* Al6(C3H8N6)F20·2H2O [Fmm2]: r2SCAN+rVV10 volume 9.3 Å3/atom
* KScBr4 [P21/c]: HSE06 volume 35.4 Å3/atom
* Bi14O14(TeO3)4Te3 [Fmm2]: r2SCAN+rVV10 volume 17.5 Å3/atom
* Pd2B2O5 [Pmma]: r2SCAN volume 14.7 Å3/atom
* La3Sc2Ga3O12 [Ia-3d]: r2SCAN volume 13.3 Å3/atom
* CsCuZnTiSe4 [Ama2]: HSEsol volume 27.7 Å3/atom
* Li5Mn3As4 [P-43m]: r2SCAN volume 17.9 Å3/atom
* Rb2Cu2TiS4 [P42/mcm]: HSE06 volume 23.6 Å3/atom; vs expt.: volume = 22.95 Å³/atom (153 K, diffraction)
* HoNiP [P63/mmc]: r2SCAN volume 16.5 Å3/atom
* TlBiSe2 [P-3m1]: r2SCAN+rVV10 volume 29.8 Å3/atom
* Sb12SiO20 [I-4]: HSE06 volume 20.6 Å3/atom
* L12 TaCo3 [Pm-3m]: r2SCAN volume 11.8 Å3/atom; vs expt.: volume = 12.36 Å³/atom (diffraction)
* MgZnGe2As4 [P2221]: r2SCAN volume 23.6 Å3/atom
* ThOBr [P4/nmm]: r2SCAN+rVV10 volume 21.2 Å3/atom
* Sn17Te7S24Cl20 [P1]: r2SCAN+rVV10 volume 28.6 Å3/atom
* BaBe2As2 [I4/mmm]: r2SCAN+rVV10 volume 19.6 Å3/atom
* In7SnO12 [R-3]: r2SCAN volume 13.3 Å3/atom
* LiTa3O8 [C2/c]: r2SCAN volume 11.5 Å3/atom; vs expt.: volume = 11.41 Å³/atom (diffraction)
* GeS [Cmcm]: r2SCAN+D4 volume 24.6 Å3/atom; vs expt.: GeS (Pnma): volume = 20.48 Å³/atom (diffraction)
* Zr7Hg [Fm-3m]: r2SCAN volume 22.7 Å3/atom
* Ga2Al2Hf3Sn2O16 [C2/m]: PBEsol volume 11.8 Å3/atom
* SrCd(CN2)2 [R-3m]: HSE06 volume 15.2 Å3/atom
* Cs2K5GaAs2 [C2/m]: r2SCAN volume 57.6 Å3/atom
* CsAlS2 [C2/c]: r2SCAN volume 28.3 Å3/atom
* TaNbSiTe4 [P21/c]: r2SCAN+rVV10 volume 26.0 Å3/atom
* Sr3Pb2Ti6SnO18 [Cm]: r2SCAN volume 13.1 Å3/atom
* FeB [Pnma]: PBEsol volume 7.7 Å3/atom; vs expt.: volume = 8.23 Å³/atom (300 K, diffraction)
* CaZn3O4 [Pmn21]: r2SCAN volume 12.8 Å3/atom
* InHf4S7 [R-3m]: r2SCAN volume 22.5 Å3/atom
* ScIr3Te2 [P-3m1]: r2SCAN+D4 volume 19.4 Å3/atom
* NdDyBiO4I [P4mm]: HSE06 volume 19.0 Å3/atom
* BaAg [P63/mmc]: r2SCAN+rVV10 volume 41.0 Å3/atom; vs expt.: BaAg (Pnma): volume = 35.86 Å³/atom (diffraction)